Computed values

crystal & space group & system & experimental value & theory & remark & mean atomic volume [Å³ per atom] \\
\hline
titanium arsenide (TiAs) & P-6m2 & ε_biax = -2% in the (0001) plane & - & AM05 & - & 17 \\
CSi3 & P-6m2 & ε_biax = +0.75% in the (0001) plane & - & PET-OMat-S (machine-learned potential) & - & 15 \\
Ca2SrZr2O7 & I4/mmm & - & - & BEEF-vdW & - & 15 \\
CdPbSe2 & Pmc21 & - & - & PBEsol & - & 32 \\
Ni2GaAl & P4/mmm & - & - & PBEsol & - & 12 \\
BaSr2HfSn2O9 & P3m1 & - & - & PBEsol & - & 14 \\
La3GaIn2 & P4/mmm & - & - & PBEsol & - & 28 \\
V3Al & P4/mmm & - & - & WC & - & 14 \\
VMn2Cd & Cmmm & - & - & r2SCAN & doubtful & 16 \\
TeS2 & C2 & at 3 GPa & - & rev-vdW-DF2 & - & 23 \\
Te4Sb3AsSe2 & Cm & - & - & r2SCAN+D4+SOC & - & 30 \\
CoPdAg2In & P3m1 & ε_biax = +1.6% in the (0001) plane & - & PBEsol & - & 18 \\
YMn2Pb2 & I4/mmm & - & - & r2SCAN & not the ground state & 24 \\
CsSrP & R-3m & - & - & PET-OMat-S (machine-learned potential) & - & 41 \\
Cd2YAsO6 & R3 & - & - & MACE-MPA-0 (machine-learned potential) & - & 13 \\
TaWInC & P-6m2 & - & - & HSE03 & - & 15 \\
indium monotelluride-II & - & ε_[111] = -3%, uniaxial & unstrained InTe (Fm-3m): volume = 29.22 Å³/atom (diffraction) & BLYP & - & 34 \\
ScGaN2 & R-3m & - & - & PET-OMat-S+D3(BJ) (machine-learned potential) & - & 10 \\
Mg4CdZnO6 & P-3m1 & ε_[0001] = -0.8%, uniaxial & - & PET-OMat-S (machine-learned potential) & - & 10 \\
In4PSb3 & R3m & - & - & PET-OMAD-S (machine-learned potential) & - & 32 \\
Ga2SeS2 & Cm & - & - & r2SCAN+D4 & - & 24 \\
Ti4CuInN2 & P-6m2 & - & - & r2SCAN+D3(BJ)-ATM+SOC & - & 13 \\
Lu6NbO12 & R-3 & - & - & MS-PBEl & - & 13 \\
CuGaSeS & I212121 & - & - & PET-MAD-S 1.6 (machine-learned potential) & - & 20 \\
Nb2CoPd3 & C2 & - & - & PET-OMat-S (machine-learned potential) & - & 15 \\
Zn2Sn2Bi3As & C2 & - & - & HSEsol+SOC & - & 31 \\
CdHgZn2Te4 & P-42m & - & - & HSE06 & - & 32 \\
CsRbAl2S4 & C2 & - & - & r2SCAN & - & 30 \\
nitrosyl fluoride (NOF) & P212121 & 4.5 GPa & - & LDA & - & 10 \\
RaTe3 & P-421m & - & - & r2SCAN & - & 38 \\
SrLu2Se4 & Fd-3m & - & - & PBEsol & - & 30 \\
RbGeSbBr6 & P312 & ε_[0001] = +2%, uniaxial & - & SevenNet-l3i5 (machine-learned potential) & - & 41 \\